Calculated properties

Formula  Symmetry  Case  Functional  Remark  Result  experiment
rhombohedral PbLa2CaO6  R-3  -  DFT (PBEsol)  -  average volume per atom 15.4 Å^3/atom  -
SrLa2Se2F4  I4/mmm  -  DFT (r2SCAN)  -  effective mass of electrons 0.54 m₀  -
MgGa2Se4  P-42m  -  hybrid DFT (HSE06)  -  effective mass of electrons 0.18 m₀  -
tetragonal Ni5GeSi  P4/mmm  under biaxial strain of -1% in the (110) plane  PET-OMat-S (machine-learned potential)  -  E_strained − E_unstrained 2.167 meV per atom; direction-averaged in-plane stress σip (positive for tension) -2.952 GPa  -
rhombohedral NiCoFe5  R3m  -  MACE-MPA-0 (machine-learned potential)  -  min. optical phonon freq. at Γ (imag. as negative) 40.44 cm^-1  -
monoclinic Si2CO6  C2  -  DFT (PBEsol)  -  min. optical phonon freq. at Γ (imag. as negative) 128.0 cm^-1; ε∞ (isotropic average) 2.792; long-wavelength index of refraction (isotropic average) 1.671  -
Cd3Zn2Se4Te  Imm2  -  DFT (PBEsol)  -  average volume per atom 26.6 Å^3/atom  -
monoclinic Au2Pd6Re  C2/m  under biaxial strain of +1% in the (010) plane  DFT (r2SCAN)  -  reflectivity R(λ = 589 nm) 68.69 %; RI at 589 nm 2.896; extinction coefficient k at 589 nm 4.671; RI at 193 nm 1.078; extinction coefficient k at 193 nm 1.702  -
trigonal MnLaSbO6  P312  under biaxial strain of -1% in the (0001) plane  mBEEF  -  maximum site-projected spin moment 2.786 Bohr magnetons  -
tetragonal Ga2Ir4Sr4SiGe  I4mm  [100] axis strained uniaxially by +1.2%  TM  -  average DOS within approximately ±0.4 eV of the Fermi level 0.485 states/eV per atom  -
CsCl-type neptunium monoarsenide  Pm-3m  -  mBEEF  -  average volume per atom 20.3 Å^3/atom  NpAs (Fm-3m): volume 24.67 Å³/atom (diffraction)
triclinic C9H5N  P-1  under 4 GPa pressure  rVV10  doubtful  effective mass of electrons 2.92 m₀  -